Compound & Symmetry & System & experiment & Method & Remark & Result \\
\hline
InS & C2/m & +0.5% biaxial strain in the (001) plane & - & revPBE+D3(BJ) & - & elastic strain energy 0.360 meV/atom; average in-plane normal stress (+ tensile, − compressive) 0.516 GPa \\
GeSiN2O & Cm, no. 8 & -2.25% biaxial strain in the (001) plane, other dimensions held & - & PBE & doubtful & elastic strain energy 12.42 meV/atom \\
HfW2CN2 & P-3m1, no. 164 & - & - & PBE & - & DOS within ~0.2 eV of E_F 0.421 states/eV per atom \\
ZrGeSi2O8 & Imm2, no. 44 & - & - & MS2 & doubtful: it includes the strain energy of another functional's geometry & formation enthalpy -2.47 eV atom⁻¹ \\
TiGeC2 & P63mc, no. 186 & +1.6% biaxial strain in the (0001) plane & - & PBEsol & - & elastic strain energy 6.692 meV/atom; average in-plane normal stress (+ tensile, − compressive) 5.686 GPa \\
BaTi2HfO6 (barium titanium hafnium oxide) & P4/mmm, no. 123 & at 4 GPa & - & r²SCAN & - & a-axis length 3.899 angstrom; c-axis lattice parameter 7.639 angstrom; D_calc 7.258 g/cm³; mean distance to the closest neighbouring atom 2.061 angstrom; distance from oxygen to the closest atom in its first coordination shell 1.828 angstrom; largest O–ligand distance in the first coordination shell 1.991 angstrom \\
nitratine (NaNO3) & R-3c, no. 167 & - & volume 12.69 Å³/atom (diffraction) & PBE+D3(BJ) & - & V/N 12.5 Å^3/atom \\
AlGaB2N4 & Amm2, no. 38 & +2% uniaxial strain along [001] & - & LDA & - & harmonic mean of the directional hole effective masses 0.629 m_0 \\
YNbO4 & Cmmm & - & YNbO4 (β-fergusonite, C2/c): density 5.57 g/cm³ (calculated from cell) & PBEsol & - & D_calc 5.203 g/cm³; mean distance to the closest neighbouring atom 2.017 angstrom; a-axis length 6.889 angstrom; unit-cell parameter b 7.087 angstrom; c-axis lattice parameter 3.214 angstrom; mean bond length between the Y site and its 6 nearest neighbours 2.229 angstrom \\
InGaAlP3 & Imm2 & - & - & PBE & - & K_0 72 GPa \\
InAlO3 (indium aluminum oxide) & P63/mmc, no. 194 & - & - & PBE0 & - & calculated energy gap 4.49 eV \\
Sr2HfZrO6 (strontium hafnium zirconium oxide) & I4/m, no. 87 & -1.5% biaxial strain in the (001) plane & - & PBE & - & calculated smallest direct gap 3.921 eV \\
intermetallic Co2NiSn6 & P-3m1, no. 164 & - & - & PBEsol & - & V/N 19.2 Å^3/atom \\
SrCaSTe & R3m, no. 160 & -2% uniaxial strain along [0001] & - & HSE06@PBE & - & calculated energy gap 2.50 eV \\
ordered W0.5Mo0.5S2 & P-6m2, no. 187 & -2.4% uniaxial strain along [11-20] & unstrained W0.5Mo0.5S2 (alloy, P63/mmc): band gap 1.4 eV (photoluminescence at ambient conditions) & LDA & - & calculated energy gap 0.74 eV \\
RhCo3Si4 (rhodium cobalt silicide) & R3, no. 146 & - & - & PBE & - & formation enthalpy -0.63 eV atom⁻¹ \\
ZrTiO4 & I-4m2 & -1.6% biaxial strain in the (001) plane & - & rigid-ion Morse (force field) & - & V/N 12.7 Å^3/atom \\
ordered Mg0.2Zn0.8O & C2/m, no. 12 & - & - & MACE-MPA-0+D3(BJ) (machine-learned potential) & without LO-TO splitting & highest-frequency Γ mode without LO–TO splitting 510 1/cm \\
GeBi2Sb2Te7 & P-3m1, no. 164 & - & - & PW91 & - & calculated smallest direct gap 0.246 eV \\
ordered Ge0.125Si0.875C & P3m1, no. 156 & - & - & HSE06@PBE & - & calculated smallest direct gap 4.316 eV \\
NaV2O5 & Pmmn & started as Pmn21 & - & PBE & - & largest on-site spin moment 0.628 μB \\
Hf3Zr2S3Se7 & P3m1 & -0.75% biaxial strain in the (0001) plane & - & MACE-MPA-0+D3(BJ) (machine-learned potential) & - & elastic strain energy 1.149 meV/atom; average in-plane normal stress (+ tensile, − compressive) -1.068 GPa \\
Sc4In3N7 (scandium indium nitride) & R-3m, no. 166 & R-3m order with 29% unlike pairs & - & PBEsol & - & E − E(R-3m order, 14% unlike pairs) 8.319 meV/atom \\
cubic TiC & - & at 3 GPa & - & GFN1-xTB (tight binding) & without LO-TO splitting & highest-frequency Γ mode without LO–TO splitting 393 1/cm \\
α-cristobalite SiO2 & - & -1% uniaxial strain along [001] & - & Tersoff (force field) & - & minimum optical phonon frequency ω_min at the Γ point (imaginary modes negative) 33.08 1/cm \\
tetragonal perovskite BaTiO3 & - & - & band gap 3.2 eV & GW (G₀W₀@LDA) & - & calculated energy gap 3.40 eV \\
Y2ScInN4 (yttrium scandium indium nitride) & Pmmm, no. 47 & - & - & PET-MAD-S 1.6 (machine-learned potential) & without LO-TO splitting & highest-frequency Γ mode without LO–TO splitting 598 1/cm \\
AgAl4 & I4/mmm & - & - & PET-OMat-S (machine-learned potential) & - & formation enthalpy -0.01 eV atom⁻¹ \\
InGaAlAs3 (indium gallium aluminum arsenide) & P3m1, no. 156 & - & - & PBE & - & calculated smallest direct gap 0.227 eV \\
monoclinic InSe & C2/m, no. 12 & - & InSe (γ): band gap 1.25 eV (direct, bulk) & AM05 & - & calculated energy gap 0.54 eV \\
HfMoO5 (hafnium molybdenum oxide) & Pm, no. 6 & - & - & PBE & - & harmonic mean of the directional hole effective masses 2.066 m_0 \\
Ti & Fm-3m, no. 225 & - & Ti (P63/mmc): shear modulus 43.8 GPa (293 K, isotropic aggregate), Young's modulus 103 GPa (298 K, wire) & r²SCAN & - & DOS within ~0.2 eV of E_F 1.568 states/eV per atom; average Fermi velocity 3.491 10⁵ m/s; Hill shear modulus 40.10 GPa; VRH-averaged elastic modulus E 107.6 GPa; C11 138.5 GPa; C12 100.2 GPa \\